Computed values

C1 Ge3 Si3 Sn1 [Pmm2]
functional: HSE06
ΔEf: 0.29 eV/atom

Al3 B5 N5 P3 [P1], neutral P_Al (site 3 of 3), supercell size: 32 atoms
functional: sX-LDA
theoretical largest gap near EF: 1.395 eV
theoretical highest occupied to lowest unoccupied eigenvalue gap: 1.395 eV

Pb5 S4 Se2 Sn1 [P-3m1]
functional: HSE06
remark: doubtful: it includes the strain energy of another functional's geometry
ΔEf: -0.53 eV/atom

Be2Nd2SiO7 [P-421m]
functional: HLE17
total magnetic moment per atom: 0.50 μB/atom
experiment: saturation moment per atom 0.2033 μB (2 K, field-saturated magnetisation at 12 T)